DFT results

crystal; space group; system; method; remark; result; measured
GeSi3; P-4m2; -; PET-OMAD-S (machine-learned potential); without LO-TO splitting; highest optical phonon frequency at Γ 482 cm^-1; Si0.75Ge0.25 (diamond-type random alloy, Fd-3m): highest zone-centre phonon = 502 cm⁻¹ (film, 300 K, Raman scattering)
C; Ia-3; -; B3LYP; -; calculated electronic band gap 4.32 eV; C (diamond, Fd-3m): band gap = 5.45 eV
AgCuAl; P3m1; at 3 GPa; PET-OMat-S (machine-learned potential); without LO-TO splitting; highest optical phonon frequency at Γ 322 cm^-1; -
PbMg3S2Se2; Cmmm; -; AM05; without LO-TO splitting; highest optical phonon frequency at Γ 292 cm^-1; -
In2AlGaSe6; R3; -; RPBE; doubtful; density of states within about 0.2 eV of the Fermi energy 0.016 states/eV per atom; -
LiNbS3; R-3; -; WC; -; electron band mass 0.80 m0; -
Sr2ZnTeO6; C2/m; -; GGA-PBEsol; -; "d_min(Sr–first shell) 2.503 angstrom; maximum first-shell bond length around strontium 2.618 angstrom"; -
In2GaAlS6; Cm; -; MACE-MPA-0+D3(BJ) (machine-learned potential); -; atomic volume 20.8 Å³ per atom; -